NbNi2 in I4/mmm, #139 was studied in PET-OMat-S (machine-learned potential), where its Voigt–Reuss–Hill shear modulus equals 62.03 GPa, its Young's modulus E in the Hill approximation equals 168.0 GPa, its c11 equals 232.5 GPa, its c12 equals 203.0 GPa, its c13 equals 125.6 GPa and its c33 equals 361.9 GPa.
Fe4MnPd2Ni in P4/mmm, #123 was studied in MACE-MPA-0 (machine-learned potential), where its Voigt–Reuss–Hill shear modulus equals 62.91 GPa, its Young's modulus E in the Hill approximation equals 164.2 GPa, its c11 equals 244.2 GPa, its c12 equals 58.25 GPa, its c13 equals 113.8 GPa and its c33 equals 202.7 GPa.
Within r²SCAN, Mg3CrO6 in R3, #146 (in the Mg3MoO6 lattice) is found to have a Voigt–Reuss–Hill shear modulus of 39.58 GPa, a Young's modulus E in the Hill approximation of 101.2 GPa, a c11 of 190.9 GPa, a c12 of 60.04 GPa and a c13 of 11.02 GPa.
Ti in Fm-3m, #225 was studied in EAM (force field), where its Voigt–Reuss–Hill shear modulus equals 34.02 GPa, its Young's modulus E in the Hill approximation equals 91.52 GPa, its c11 equals 119.9 GPa, its c12 equals 87.81 GPa, its c44 equals 55.98 GPa and its Poisson's ratio (Voigt–Reuss–Hill average) equals 0.345. Experimentally, Ti (P63/mmc) has a shear modulus of 43.4 GPa (single crystal, Hill average of measured single-crystal constants) and a Young's modulus of 110 GPa (approximate). Experimentally, Ti (alpha, hcp, P63/mmc) has a Poisson's ratio of 0.33 (commercially pure).
K2LiBi in Cmcm, #63 was studied in PET-MAD-S 1.6 (machine-learned potential), where its Voigt–Reuss–Hill shear modulus equals 8.07 GPa, its Young's modulus E in the Hill approximation equals 20.06 GPa, its Poisson's ratio (Voigt–Reuss–Hill average) equals 0.243, its vL (polycrystal) equals 2.708 km/s, its S-wave velocity of the polycrystalline material equals 1.577 km/s and its ΘD (elastic) equals 155.4 K.
Within PET-OMat-S (machine-learned potential), Ni2Cu2Sn3 in Amm2, #38 is found to have a Voigt–Reuss–Hill shear modulus of 29.26 GPa, a Young's modulus E in the Hill approximation of 78.67 GPa, a Poisson's ratio (Voigt–Reuss–Hill average) of 0.344, a vL (polycrystal) of 3.869 km/s, a S-wave velocity of the polycrystalline material of 1.885 km/s and a ΘD (elastic) of 243.8 K.
Y2Pd2In in P4/mbm, #127 was studied in CHGNet 0.3.0 (machine-learned potential), where its Voigt–Reuss–Hill shear modulus equals 10.90 GPa, its Young's modulus E in the Hill approximation equals 31.10 GPa, its c11 equals 81.27 GPa, its c12 equals 63.35 GPa, its c13 equals 65.91 GPa and its c33 equals 82.20 GPa.
CoPtRu2Al4 in P4mm was studied in SevenNet-0 (machine-learned potential), where its Voigt–Reuss–Hill shear modulus equals 56.05 GPa, its Young's modulus E in the Hill approximation equals 153.6 GPa, its c11 equals 259.9 GPa, its c12 equals 177.8 GPa, its c13 equals 159.9 GPa and its c33 equals 260.4 GPa.